DFT results

orthorhombic PbMgF₄ (space group Cmcm) by HSE06 hybrid DFT → computed smallest direct gap 6.633 eV
orthorhombic K₂O (space group Pnma) by LAK → computed smallest direct gap 2.805 eV
trigonal MgHg₄S₅ (space group P3m1), under uniaxial strain of -3% in the [11̄00] direction by ωB97X → computed smallest direct gap 5.167 eV
K2CaPbI6 (space group Fm-3m) by r2SCAN meta-GGA → computed smallest direct gap 3.579 eV
orthorhombic Rb₈AgAuBr₆ (space group Immm), in the unit cell of Cs₈AgAuBr₆ by HSE06 hybrid DFT → computed smallest direct gap 2.618 eV
B1 AlN, under uniaxial strain of -3% in the [110] direction by HSE06 hybrid DFT → computed smallest direct gap 7.487 eV, orientationally averaged effective hole mass (harmonic average) 0.557 mₑ, strain energy 14.71 meV/atom, uniaxial stress (tension positive) -19.65 GPa [lab value: AlN (F-43m): smallest direct gap = 5.93 eV (film, spectroscopic ellipsometry)]
monoclinic C₄H₇BrINS₂ (space group Cc), under uniaxial strain of -1.5% in the [100] direction by HSE06+D3 → computed smallest direct gap 3.660 eV
Ag2MgZrSeS3 (space group Pm) by vdW-DF-cx → computed smallest direct gap 0.933 eV
rhombohedral ZnTlN₃O₆ (space group R3), in the unit cell of CdTlN₃O₆ by vdW-DF-cx → computed smallest direct gap 2.207 eV
trigonal ZrAs₂O₆F₂ (space group P3̄m1), under uniaxial strain of +2.4% in the [0001] direction by HSE06+D3 → computed smallest direct gap 5.898 eV, strain energy -0.113 meV/atom, uniaxial stress (tension positive) 0.302 GPa
Mg2TiO4 (space group Imma), -2.4% biaxial strain in the (010) plane, other dimensions held by HSE06 hybrid DFT → computed smallest direct gap 5.173 eV, average in-plane stress (tensile positive) -9.484 GPa
monoclinic MgPb₃TeSe₃ (space group Pm) by HSE06 hybrid DFT → computed smallest direct gap 0.728 eV
triclinic C₈H₁₂S₄ (space group P1̄) by HSE06+D3 → computed smallest direct gap 2.806 eV
cubic Pb₃CdS₄ (space group P4̄3m) by HSE06 hybrid DFT → computed smallest direct gap 1.925 eV, median photon energy of the optical transitions 5.148 eV
tetragonal Sn₅Ge₃O₈ (space group P4mm), +0.75% equibiaxial strain in (001) by r²SCAN+rVV10 → computed smallest direct gap 0.886 eV
triclinic NaSnCl₃ (space group P1), in the unit cell of AgSnCl₃ by evGW0@r²SCAN → computed smallest direct gap 5.501 eV
trigonal Pb₂As₂S₃Po₂ (space group P3̄m1) by N12-SX → computed smallest direct gap 0.484 eV
monoclinic ZnPbHg₆Se₈ (space group Pm) by HSE06 hybrid DFT → computed smallest direct gap 0.964 eV, median photon energy of the optical transitions 4.100 eV
orthorhombic Zn₂SeS (space group Pmc2₁) by evGW0@r²SCAN → computed smallest direct gap 3.186 eV, median photon energy of the optical transitions 7.408 eV
hexagonal GeSe by M06-SX → computed smallest direct gap 0.490 eV [lab value: GeSe (orthorhombic layered, Pnma): smallest direct gap = 1.21 eV (300 K, photoreflectance)]
tetragonal Ga₂Se₂Te (space group I4₁md), +1% equibiaxial strain in (100) by DD-PBE0 → computed smallest direct gap 2.528 eV
hexagonal MoS₂ (space group P6̄m2), -1.5% equibiaxial strain in (0001) by HSE06+D3 → computed smallest direct gap 2.467 eV, strain energy 7.991 meV/atom, average in-plane stress (tensile positive) -4.707 GPa
rhombohedral SrBi₂TiO₆ (space group R3) by HSE06 hybrid DFT → computed smallest direct gap 4.168 eV, orientationally averaged effective hole mass (harmonic average) 2.811 mₑ
Cu2ZnCdGa2S6 (space group P1), -2.4% biaxial strain in the (001) plane by GW (G0W0 from PBE) → computed smallest direct gap 1.107 eV